DFT results

We ran hybrid DFT (HSE06) on PbBiVO₅ in C2/m, #12 and found that its theoretical Eg is 3.69 eV.
We ran hybrid DFT (HSE06) on rhombohedral CrCl3 in R-3 and found that its theoretical Eg is 3.90 eV. Measurements on CrCl3 (R-3) find an optical gap of 1.76 eV (single crystal, low-temperature absorbance).
When Tl₂PtI₄Cl₂ in P2₁/c, #14 is calculated with r²SCAN+rVV10, the theoretical Eg is 0.98 eV.
We ran DFT (r2SCAN) on RbNaCu₆S₄ in Cmcm, #63 and found that its theoretical Eg is 0.62 eV.
We ran hybrid DFT (HSE06) on HfSeS in R3m, #160 and found that its theoretical Eg is 1.44 eV.
When Ba₃CuO₂F₄ in P2₁/m, #11 is calculated with r²SCAN+rVV10, the theoretical Eg is 1.11 eV.
When NaGeIO₆ in P312, #149 is calculated with hybrid DFT (HSE06), the theoretical Eg is 4.54 eV.
When Ca6Sn5Si7O30 in P-1 is calculated with DD-RSH-CAM with spin-orbit coupling, the theoretical Eg is 7.26 eV.
When HfNi₄Cu in F4̄3m, #216 is calculated with DFT (r2SCAN), the theoretical Eg is 0.00 eV.
When LiNiFe₄O₈ in R3m, #160 is calculated with DFT (r2SCAN), the theoretical Eg is 0.00 eV.
We ran hybrid DFT (HSE06) on Rb₂LiScF₆ in Fm3̄m, #225 and found that its theoretical Eg is 9.42 eV.
We ran hybrid DFT (HSE06) on TlAlGeO4 in P31c and found that its theoretical Eg is 5.30 eV.